DFT results

r²SCAN gives Ta2NbC3 (P-6m2) a volume of 13.1 A^3/atom.

WC gives AgBiIn (Imm2) a volume of 24.4 A^3/atom.

rev-vdW-DF2 gives GeO₂Zn (P4/nmm) a volume of 15.0 A^3/atom.

PET-MAD-S 1.6 (machine-learned potential) gives delta-NW (+1.5% (0001) biaxial strain) a volume of 10.3 A^3/atom. In experiments on unstrained NW (P-6m2), the volume is 10.23 Å³/atom (diffraction).

GGA-PBEsol gives SrPbTi2O6 (P4/mmm) (at 12 GPa) a volume of 11.3 A^3/atom.

Stillinger-Weber (force field) predicts that Cd₃Se₂Te₂Zn (Amm2) (-2.4% [001] uniaxial strain) has a volume of 29.1 A^3/atom.

GGA-PBE gives GeSi5 (Imm2) a volume of 20.9 A^3/atom.

GGA-PBEsol predicts that tetragonal rutile O₂V (-1% [001] uniaxial strain) has a volume of 9.6 A^3/atom. Experiment gives unstrained O2V (P42/mnm) a volume of 9.77 Å³/atom (diffraction).